Computed values

| compound | space group | case | theory | remark | result | observed |
|---|---|---|---|---|---|---|
| Mo2IrNiSi2 | F-43m | pressurized to 2 GPa | vdW-DF | - | density of electronic states g(E) within roughly 0.4 eV on either side of the Fermi level 0.960 states/eV per atom | - |
| ilmenite-type NiTiO3 | - | +2% strain along [0001], no Poisson relaxation | vdW-DF2 | - | net magnetic moment μ 0.40 Bohr magnetons per atom | unstrained NiTiO3 (R-3): saturation moment per atom = 0.446 μB (in a saturating field, 1.5 K, pulsed-field magnetisation) |
| GaBNSb | Cmm2 | - | mTASK | - | density of electronic states g(E) within roughly 0.2 eV on either side of the Fermi level 0.179 states/eV per atom; avg. Fermi velocity v_F 7.267 10⁵ m/s | - |
| MgCoIrSn | F-43m | - | DFT (PBEsol) | - | bulk modulus B 167 GPa | - |
| W4NiGaS8 | F-43m | - | DFT-LDA | - | atomic volume 16.7 Å3/atom | - |
| PbCrS2 | P4/nmm | - | PET-OMat-S (machine-learned potential) | - | formation enthalpy -0.43 eV/atom | - |
| W3Pt | Pm-3n | under biaxial strain of -1% in the (001) plane | hybrid DFT (HSE06) | - | calculated energy band gap 0.00 eV | - |
| Mn6GaSn | P4/mmm | - | MACE-MPA-0 (machine-learned potential) | not the ground state | wavenumber of the lowest-lying optical phonon at the Brillouin zone centre (negative if imaginary) 100.5 1/cm | - |
| V4CrRu | P4/mmm | - | MACE-MPA-0 (machine-learned potential) | - | wavenumber of the lowest-lying optical phonon at the Brillouin zone centre (negative if imaginary) 122.0 1/cm | - |
| Hf4VSSe9 | P3m1 | - | HSE06+D3(BJ) | - | calculated energy band gap 0.00 eV | - |
| BeCu2SiTeSe3 | P1 | ordered P1 structure with 50% unlike-atom pairs | DFT (PBEsol) | - | ρ_calc 5.250 g/cm³; average nearest-neighbor distance 2.296 angstrom; unit-cell parameter a 6.721 angstrom; lattice parameter b 6.816 angstrom; c-axis length 7.756 angstrom | - |
| CaMg | Pm-3m | - | WC+SOC | - | density of electronic states g(E) within roughly 0.2 eV on either side of the Fermi level 0.929 states/eV per atom; avg. Fermi velocity v_F 5.328 10⁵ m/s | - |